Computed values

compound & symmetry & case & observed & functional & remark & highest-frequency Γ mode without LO–TO splitting [cm⁻¹] \\
\hline
PtPd2IrSi4 & Pm, #6 & - & - & SevenNet-l3i5 (machine-learned potential) & without LO-TO splitting & 371 \\
Ca3NBi & Pm-3m, #221 & with the lattice vectors of Sr3NBi & - & r2SCAN meta-GGA & without LO-TO splitting & 254 \\
SnS2 & Fd-3m, #227 & - & SnS2 (P-3m1): highest zone-centre phonon = 339 cm⁻¹ (single crystal, room-temperature far-infrared reflectivity) & DFT (PBE) & without LO-TO splitting & 302 \\
InGaPSb & Pmm2, #25 & -2.4% equibiaxial strain in (001), other strain components zero & - & CHGNet 0.3.0 (machine-learned potential) & doubtful: it relaxed to a cell whose proportions differ from the given one's by over 8%; without LO-TO splitting & 242 \\